Simulation summary

La4IrO7 (C2/m) / GGA-PBEsol / calculated band gap: 0.0 eV
AlBN2 (Pmm2, #25), under an applied pressure of 4 GPa / r2SCAN+rVV10 / lattice parameter a: 2.738 Å / b lattice parameter: 5.802 Å / unit-cell edge length c: 4.984 Å / density: 2.760 g/cc / nearest-neighbor distance averaged over all atoms: 1.529 Å / minimum distance from Al to its nearest neighbors: 1.720 Å
Sn2SiSe3S (Cc, #9) / r²SCAN / average volume per atom: 29 A^3/atom
MnCo2Ga3 (P4/mmm, #123), under an applied pressure of 12 GPa / WC / mean density of states in a window of roughly ±0.2 eV centred on EF: 0.444 states/eV per atom / spin polarization near the Fermi level: -3.50 % / largest atomic spin magnetic moment: 2.050 μ_B / magneto-crystalline anisotropy energy per atom (positive values indicate an easy axis): 0.080 meV/atom / MAE per unit volume (positive for easy-axis anisotropy): 1.124 MJ/m³ / orbital part of the moment on the most strongly magnetic element: 0.042 μ_B
Ga2Si2O7 (C2/m), -2.4% uniaxial strain along [001] / GGA-PBEsol / orientationally averaged effective hole mass (harmonic average): 1.510 m₀ / strain energy: 4.825 meV/atom / uniaxial tensile stress (negative in compression): -5.755 GPa
MgP4O8 (P-1, #2) / GGA-PBEsol (remark: doubtful) / electron effective mass: 3.49 m₀
BaLaTi2O5 (P4/mmm, #123) / DFT-LDA (remark: doubtful: it includes the strain energy of another functional's geometry) / formation energy per atom: -3.3 eV per atom
α-tin selenide (Pnma, #62) / vdW-DF2 / orientationally averaged effective hole mass (harmonic average): 0.350 m₀; vs expt.: hole mass = 0.15 m_e (orthorhombic, distorted NaCl)
Sc2O3 (Pbcn) / rigid-ion Morse (force field) / average volume per atom: 11 A^3/atom; vs expt.: Sc2O3 (Ia-3): volume = 11.96 Å³/atom (diffraction)
CaRh2 (Fd-3m) / BLYP (remark: without LO-TO splitting) / highest optical phonon frequency at Γ: 249 cm-1
Co2PtPd (Pmmm, #47) / r²SCAN / magnetization M: 1.2 μB/atom
TaPt7 (C2/m, #12) / GGA-PBEsol / average volume per atom: 15 A^3/atom
NiCo3Ge3Si (R3), -2.4% biaxial strain in the (10-10) plane, other dimensions held / HSE / mean density of states in a window of roughly ±0.2 eV centred on EF: 0.268 states/eV per atom / strain energy: 19.75 meV/atom / mean in-plane stress (negative in compression): -12.24 GPa
DyAgCu3Au (R3m, #160) / GAM (remark: doubtful) / mean density of states in a window of roughly ±0.2 eV centred on EF: 1.837 states/eV per atom
Hf3Ta3Si4 (Amm2, #38), uniaxially strained by -2% along [100] / GGA-PBEsol / average volume per atom: 16 A^3/atom
phosphoric acid (Cm, #8), under an applied pressure of 1 GPa / DFT-LDA (remark: doubtful: it relaxed to a cell whose proportions differ from the given one's by over 8%) / orientationally averaged effective hole mass (harmonic average): 2.056 m₀
CrCoFe6 (I4/mmm, #139) / PET-OMat-S (machine-learned potential) / K0: 142 GPa
TaMnIr2 (P4/mmm, #123), uud spin arrangement / OFR2 / magnetization M: 0.2 μB/atom
Ca2RuAuO6 (R3, #146) / r²SCAN / magnetization M: 0.1 μB/atom
PtCu4In (P-6m2, #187) / GGA-PBEsol / mean density of states in a window of roughly ±0.2 eV centred on EF: 0.374 states/eV per atom
Ga2TeSe4 (I4/m), +1% uniaxial strain along [001] / HSE / average volume per atom: 27 A^3/atom
PtAu4Li4 (I4/mmm, #139) / PET-MAD-S 1.6 (machine-learned potential) / formation energy per atom: -0.5 eV per atom
MgBe4SSe4 (R3m, #160), ε_biax = +1% in the (10-10) plane / PET-OMAD-S (machine-learned potential) / strain energy: 1.638 meV/atom / mean in-plane stress (negative in compression): 1.450 GPa
Pt2Si3 (P63/mmc), at 4 GPa / TASK / mean density of states in a window of roughly ±0.2 eV centred on EF: 0.211 states/eV per atom
beryllium selenide (P-3m1, #164) / HSE06+BSE / Eb (lowest direct exciton): 0.479 eV / real part of the complex refractive index at 589 nm with excitonic effects: 2.499
Sr4Hf4O11 (Amm2, #38), at the lattice parameters of Sr4Ti4O11 / GGA-PBEsol / median ħω of optical transitions: 7.122 eV
Rb2MoOCl5 (I4mm, #107), ε_biax = +2% in the (110) plane / r²SCAN / lattice parameter a: 7.091 Å / unit-cell edge length c: 9.982 Å / density: 3.047 g/cc / nearest-neighbor distance averaged over all atoms: 2.505 Å / minimum distance from Rb to its nearest neighbors: 3.501 Å / maximum first-shell bond length around rubidium: 3.598 Å
Fe6In2N (P4/mmm) / DFT-LDA / magnetization M: 1.0 μB/atom
Ti2Te (P63/mmc, #194) / GGA-PBEsol / average volume per atom: 19 A^3/atom
Ta3Pd2PtIn3 (P-62m, #189) / GGA-PBEsol / elastic stiffness coefficient c33: 198.9 GPa / elastic stiffness coefficient c44: 61.31 GPa / ν (Hill average): 0.372 / vL (polycrystal): 4.212 km s⁻¹ / transverse wave speed cT in a polycrystalline solid: 1.899 km s⁻¹ / θD from the mean sound velocity: 246.4 K
Tl2SnH5F (I4mm, #107) / SOGGA11-X / calculated band gap: 4.2 eV
C22H17N (C2, #5) / HSE06+D3 / calculated direct band gap: 3.750 eV